First-principles data

According to r2SCAN+U+rVV10, FeS₂O₈ in C2/m, no. 12 has a cell volume per atom of 12.7 Å³ per atom.

At the r2SCAN level, Na2AgPbF6 in R3 shows a cell volume per atom of 15.2 Å³ per atom.

At the r2SCAN+U+rVV10 level, MnCaCsCl₅ in C2/c, no. 15 shows a cell volume per atom of 31.7 Å³ per atom.

At the r2SCAN level, Pb₂Ca₆NF in Fm3̄m, no. 225 shows a cell volume per atom of 23.7 Å³ per atom.

At the r2SCAN level, AlTi₆Sb₂ in P6̄2m, no. 189 shows a cell volume per atom of 18.3 Å³ per atom.

At the r2SCAN level, CuSrBaSi₃ in Fmmm, no. 69 shows a cell volume per atom of 24.0 Å³ per atom.

At the r2SCAN+rVV10 level, C₅H₉N₂O₈Tm in C222₁, no. 20 shows a cell volume per atom of 9.9 Å³ per atom. Measurements on it find a volume of 10.21 Å³/atom (296 K, diffraction).

At the r2SCAN level, MnAu5Zn in P4/mmm shows a cell volume per atom of 17.6 Å³ per atom.